[PBE0] Sc6TeO12 in R-3, no. 148, at 12 GPa: calculated energy band gap = 6.57 eV
[DFT (LDA)] bunsenite (nickelous oxide), +1.6% biaxial strain in the (001) plane, other dimensions held (remark: not the ground state): mean density of states in a window of roughly ±0.2 eV centred on EF = 0.925 states/eV per atom, mean carrier speed at the Fermi energy = 4.168 10⁵ m/s, largest local magnetic moment (spin contribution) = 0.000 μB [measured: unstrained NiO (Fm-3m): ordered moment = 2 μB (for Ni, bulk)]
[hybrid DFT (HSE06)] CaPt2ZnSi in P4/nmm, no. 129: lowest ω_opt(Γ) (< 0 if imaginary) = 57.27 cm-1
[MACE-MPA-0 (machine-learned potential)] Rh4NiPtZn6 in I4/mmm, no. 139 (remark: without LO-TO splitting): highest phonon wavenumber at q = 0 (without LO–TO splitting) = 221 cm-1
[MACE-MPA-0 (machine-learned potential)] LaPd2Zn2 in I4/mmm (remark: without LO-TO splitting): highest phonon wavenumber at q = 0 (without LO–TO splitting) = 164 cm-1
[DFT (LDA)] V4TiC5 in R-3m, no. 166: mean density of states in a window of roughly ±0.2 eV centred on EF = 0.434 states/eV per atom
[DFT (PBEsol)] ErNiO2 in R-3m (remark: not the ground state; doubtful: the run may have ended in a false, metastable or unconverged electronic or spin state): ΔHf = -2.10 eV atom⁻¹
[PET-OMAD-S (machine-learned potential)] HfNbCGe in P-3m1: volume per atom = 14.8 Å³ per atom
[N12] Li3NpSe4 in Fmmm, no. 69 (remark: doubtful: it includes the strain energy of another functional's geometry): ΔHf = -1.01 eV atom⁻¹
[PET-OMat-S (machine-learned potential)] Hf2Si in I4/mcm: volume per atom = 18.7 Å³ per atom
[MS-PBEl] PdPt5 in C2/m, no. 12, -2.25% uniaxial strain along [010]: mean density of states in a window of roughly ±0.2 eV centred on EF = 1.703 states/eV per atom
[HSE06+D3] NbCl5 in P63/mmc: calculated energy band gap = 3.90 eV [measured: NbCl5 (C2/m): band gap = 2.7 eV]
[DFT (r2SCAN)] LuSc5Se4P4 in P-1: theoretical density = 4.392 g cm⁻³, average nearest-neighbor distance = 2.666 Å, a = 6.627 Å, cell parameter along the b axis = 7.585 Å, c-axis length = 7.678 Å, P-site bond length averaged over the 5 nearest neighbours = 2.674 Å
[PET-OMat-S (machine-learned potential)] Cu4Rh2NiAl7 in C2/m: volume per atom = 13.2 Å³ per atom
[PET-MAD-S 1.6 (machine-learned potential)] AgCuZnSiTe4 in I-4, no. 82 (remark: without LO-TO splitting): highest phonon wavenumber at q = 0 (without LO–TO splitting) = 334 cm-1
[OFR2] tetragonal lutetium digermanate (remark: doubtful): reciprocal of the direction-averaged inverse hole effective mass = 2.338 m0
[AM05] W in Pm-3n, +1% uniaxial strain along [111] (remark: doubtful: the average over energy may be far from the value at the Fermi level itself, and can even change the other way): mean density of states in a window of roughly ±0.2 eV centred on EF = 0.358 states/eV per atom
[PET-MAD-S 1.6 (machine-learned potential)] hexagonal WC in P-6m2, -1.5% biaxial strain in the (11-20) plane: volume per atom = 10.3 Å³ per atom [measured: unstrained WC (P-6m2): volume = 10.32 Å³/atom (diffraction)]
[MACE-MPA-0 (machine-learned potential)] MnNi2In3 in P4/mmm: K0 = 94 GPa
[CHGNet 0.3.0 (machine-learned potential)] Zr5Te4 in I4/m, no. 87: volume per atom = 25.8 Å³ per atom [measured: volume = 24.74 Å³/atom (293 K, diffraction)]
[DFT (r2SCAN)] IrCoRhAl4 in Amm2, no. 38, +1% biaxial strain in the (001) plane: volume per atom = 14.3 Å³ per atom
[DFT (PBEsol)] TiCo2NiSi5 in P3m1, no. 156, +1.6% uniaxial strain along [11-20], other dimensions held: mean density of states in a window of roughly ±0.2 eV centred on EF = 0.418 states/eV per atom, elastic strain energy = 2.807 meV atom⁻¹, uniaxial stress σ (positive in tension) = 4.405 GPa
[DFT (LDA)] MnTeS2 in R-3m, no. 166, -2% biaxial strain in the (0001) plane: volume per atom = 18.0 Å³ per atom
[hybrid DFT (HSE06)] ZnInGaSe3Te in P1, no. 1, +1.2% uniaxial strain along [100]: longest center-to-vertex distance in the Se coordination polyhedron = 2.616 Å, average lateral strain = -0.414 %